Benchmark for Rb2NaBiF6 (Fm-3m)

### Volume
| source | value | notes |
|---|---|---|
| HSEsol | 17.95 Å³/atom | calculated |
| GGA-PBE | 19.36 Å³/atom | calculated |
| r²SCAN | 18.12 Å³/atom | calculated |
| HSE | 18.68 Å³/atom | calculated |
| r2SCAN+rVV10 | 17.72 Å³/atom | calculated |
| lab | 18.24 Å³/atom | diffraction |